First-principles data

Formula, Space group, measured, Method, Cell volume per atom [A^3/atom]
NiSc, "Pm-3m, no. 221", volume 15.94 Å³/atom (diffraction), LDA, 14.6
Ba4BrGeITe, "P2/m, no. 10", -, SevenNet-l3i5 (machine-learned potential), 43.6
wurtzite AlP, P63mc, -, PET-OMAD-S+D3(BJ) (machine-learned potential), 20.0
SeZr, "P6_3/mmc, no. 194", -, LDA, 19.2
Mo4AsP3, Pm, -, HSEsol, 14.4
IrMo8Ni2Pt4Ru, "Imm2, no. 44", -, PET-OMat-S (machine-learned potential), 14.8
Sr5Ca2, C2/m, -, PBEsol, 48.5
half-Heusler AsIrTi, -, -, LDA, 16.5
Ba3CaTe4, "Cmmm, no. 65", -, PET-MAD-S 1.6 (machine-learned potential), 40.8
As2Ga3In3N3P, "P1, no. 1", -, PBEsol, 18.4
PdCu4Au2, P-4m2, -, EAM (force field), 14.8
CsLi2Sb, "Pmmn, no. 59", -, PET-MAD-S 1.6 (machine-learned potential), 32.1